Simulation summary

compound, space group, system, functional, remark, result, observed
orthorhombic Ti₃Ga₄, #71, uniaxially strained by -1% along [100], GGA-PBEsol, -, theoretical E_g 0.00 eV, -
Al5GaPAs2Sb3, Cm, -, SevenNet-0 (machine-learned potential), -, heat of formation -0.32 eV per atom, -
orthorhombic Pd₂Fe₃Co₂, #44, -, r²SCAN, doubtful: it relaxed to a cell whose proportions differ from the given one's by over 8%, atomic volume 12.8 Å^3/atom, -
Mo2CrPdN, P4/mmm, -, GGA-PBEsol, -, electronic DOS in a window of about ±0.2 eV centered on the Fermi energy 0.959 states/eV per atom; DOS spin polarization near E_F 2.19 %; maximum local spin moment 0.693 μB; MCA energy (positive for easy-axis anisotropy) -0.038 meV per atom; K_MCA (> 0 for an easy axis) -0.481 MJ/m³; M_orb for the most magnetic atomic species -0.009 μB, -
KFeSe2, C2/c, "+1.5% biaxial strain in the (001) plane, other dimensions held", TASK, -, maximum local spin moment 3.584 μB, "unstrained KFeSe2 (C2/c): ordered moment = 3 μB (powder, for Fe, neutron diffraction)"
monoclinic MoAu₅, #10, biaxially strained by +0.8% in the (001) plane, r²SCAN, -, net spin moment 0.00 μ_B/atom, -
tetragonal Zr₂AgNi₃In₂, #115, -, GGA-PBEsol, -, electronic DOS in a window of about ±0.2 eV centered on the Fermi energy 0.664 states/eV per atom, -
monoclinic FeNb₂TeS₅, #8, -, HSE, -, net spin moment 0.25 μ_B/atom, -
trigonal Ce₂CN₂O₂, #164, -, OFR2, -, net spin moment 0.29 μ_B/atom, -
rhombohedral Sb₂AsTe, #166, -, r²SCAN, -, atomic volume 27.7 Å^3/atom, -
tetragonal AgCdPS₄, #82, -, GGA-PBEsol, -, atomic volume 23.4 Å^3/atom, -
monoclinic Mo₄W₅, #12, -, GGA-PBEsol, -, atomic volume 15.6 Å^3/atom, -